First-principles data

ZnNiIrTa (#119), (100)-oriented surface, film thickness 7.8 Å by DFT (r2SCAN) => vacuum work function 4.76 eV
PdAu2Sn2Sb2 (C2/m), (110) surface, 7.9 Å film by hybrid DFT (HSE06) => vacuum work function 4.48 eV
Sc3RhGaAl2Sn2, (010) film, about 12 Å thick ({10-10} on the underlying hexagonal axes), with Hf for the outermost Sc by DFT (LDA) => vacuum work function 3.79 eV
SnInPt2Ba (#11), (010)-oriented surface, film thickness 9.3 Å by SCAN+rVV10 => vacuum work function 3.66 eV
Ni2Hf2Mg (#127), (100)-oriented surface, film thickness 10.8 Å by rMS-RPBEl => vacuum work function 3.67 eV
CoPtGe (#156), (11-20)-oriented surface, film thickness 8.1 Å by hybrid DFT (HSE06) (remark: doubtful) => vacuum work function 4.95 eV
V2AuS4 (Imm2), (100) surface, 4.7 Å film by DFT (PBEsol) => vacuum work function 4.95 eV
Sn2Ir2Ba (#129), (100)-oriented surface, film thickness 6.8 Å by TASK => vacuum work function 3.05 eV
Al2MnCr (#99), (110)-oriented surface, film thickness 10.2 Å by HSEsol => vacuum work function 4.71 eV
FrHPo (#38), (010)-oriented surface, film thickness 12.5 Å by DFT (r2SCAN) => vacuum work function 2.96 eV
MnV10 (#12), (100)-oriented surface, film thickness 6.9 Å by DFT (PBEsol) => vacuum work function 3.94 eV
CaCuBi, (110) film, about 9 Å thick, with Sr for the outermost Ca by DFT (PBEsol) => vacuum work function 2.75 eV
TaWS3Se, neutral W vacancy in a sheet, 36-atom cell by DFT (r2SCAN) (remark: doubtful) => vacuum work function 5.73 eV
Po (#221), (311)-oriented surface, film thickness 8.0 Å by HSE12 => vacuum work function 4.33 eV
GaPt2Mg4Si (#187), (11-20)-oriented surface, film thickness 6.5 Å by DFT (PBEsol) => vacuum work function 4.11 eV
Ca4Sr8Ba, (100) film, approximately 7 Å thick, indexed in the ordered unit cell, with Li on the outermost Ca sites by HISS => vacuum work function 2.57 eV
YMn6Ge6 (P6/mmm), (10-11) surface, 7.7 Å film by DFT (PBEsol) => vacuum work function 4.57 eV
In2Mg4N (#141), (110)-oriented surface, film thickness 7.7 Å by DFT (PBEsol) => vacuum work function 3.68 eV
MgZrRh (Pnma), (001) surface, 4.1 Å film by DFT (PBEsol) => vacuum work function 2.95 eV
ZnAgHf, (11-20) film, about 9 Å thick, with gold in place of the outermost silver by HISS => vacuum work function 4.73 eV
NbRh2Al3, (110) film, about 8 Å thick (on the ordered crystal's own axes), with Ti for the outermost Al by DFT (PBEsol) => vacuum work function 4.61 eV
V4SbSe8 (#216), (001)-oriented surface, film thickness 10.2 Å by DFT (PBEsol) => vacuum work function 4.74 eV
AuBa2Se (#59), (100)-oriented surface, film thickness 9.1 Å by HSEsol => vacuum work function 2.42 eV
Al3PtTi2 (#194), (10-10)-oriented surface, film thickness 13.4 Å by DFT (r2SCAN) (remark: doubtful) => vacuum work function 3.99 eV
Mo6V (#166), (10-11)-oriented surface, film thickness 11.2 Å by r²SCAN+rVV10 => vacuum work function 4.02 eV
Y2Pt4InGa (P-3m1), (10-10) surface, 11.5 Å film by hybrid DFT (HSE06) => vacuum work function 3.69 eV
AuIn2Sn2Sb (R-3m), (11-20) surface, 10.8 Å film by HSEsol => vacuum work function 4.28 eV
AgAu (#51), (001)-oriented surface, film thickness 15.0 Å by vdW-DF-cx => vacuum work function 4.92 eV
TlHg (#221), (110)-oriented surface, film thickness 8.0 Å by hybrid DFT (HSE06) (remark: doubtful) => vacuum work function 3.79 eV
Cr2Rh3 (I4/mmm), (001) surface, 9.1 Å film by DFT (PBEsol) => vacuum work function 4.68 eV
MnP-type IrSi, (010)-oriented surface, film thickness 4.9 Å by hybrid DFT (HSE06) (remark: doubtful) => vacuum work function 5.10 eV; vs measured: IrSi (Pnma): work function 5.08 eV (photoemission in UHV)
Zn3PtCa, (110) film, ~10 Å thick ({112} of the parent tetragonal lattice), outermost Ca replaced by Ba by DFT (r2SCAN) => vacuum work function 2.80 eV